formula  symmetry  system  functional  remark  result  observed
InB7P6As2  P3m1  -  r²SCAN+D3(BJ)  -  density of states within about 0.4 eV of the Fermi level 0.103 states/eV per atom  -
C₁₀H₁₀Cl₂CdN₆O₂  P1̄  -  HSE06+D3  -  calculated smallest direct gap 3.961 eV  -
FeCaSrN₂  C2/m  -0.75% [100] uniaxial strain  r²SCAN  -  mean electron mass 1.11 electron masses  -
C₂₂H₁₉NOSe  P1  at 1 GPa  MACE-MPA-0+D3(BJ) (machine-learned potential)  without LO-TO splitting  top optical phonon 3173 cm⁻¹  -
Yb₂O₂S  P3̄m1  at 3 GPa  WC  -  calculated band gap 0.00 eV  -
ordered Cd₀.₅Hg₀.₅GeP₁.₅As₀.₅  P1  -  r²SCAN  -  hole mass (harmonic mean over directions) 0.103 m_e  -
chalcopyrite CdSnAs2  I-42d  +0.75% biaxial strain in the (110) plane  r²SCAN  -  reflectance at 589 nm 37.78 %; refractive index at 589 nm 3.336; extinction coefficient at 589 nm 1.626; refractive index at 193 nm 1.286; extinction coefficient at 193 nm 2.233  unstrained CdSnAs2 (I-42d): refractive index 3.7 (experimental value quoted from a compilation)
NiPd₂Fe₈Mn  Pmm2  +2.4% [001] uniaxial strain  BEEF-vdW  doubtful  net moment 1.42 μB per atom  -
FeRu2Ga  Fm-3m  at 6 GPa  SevenNet-0 (machine-learned potential)  -  shear modulus (Hill average) 16.76 GPa; Young's modulus (Hill average) 49.09 GPa; elastic constant C11 233.1 GPa; elastic constant C12 227.9 GPa; elastic constant C44 44.24 GPa; Poisson's ratio (Hill average) 0.464  -
La8IrRuZn6  Cmmm  at 3 GPa  r²SCAN  -  lattice constant a 7.269 Å; lattice constant b 14.65 Å; lattice constant c 7.262 Å; density 7.713 g/cm³; mean distance to the nearest neighbour 3.127 Å; shortest distance from Ru to its first shell of neighbours 3.117 Å  -
VPtAl  P63/mmc  on the lattice of MnPtAl  AM05+SOC  -  net moment 0.16 μB per atom  -
Ta₂Zr₄SiC₄  C2/m  at 8 GPa  r²SCAN+SOC  -  density of states within about 0.4 eV of the Fermi level 0.310 states/eV per atom  -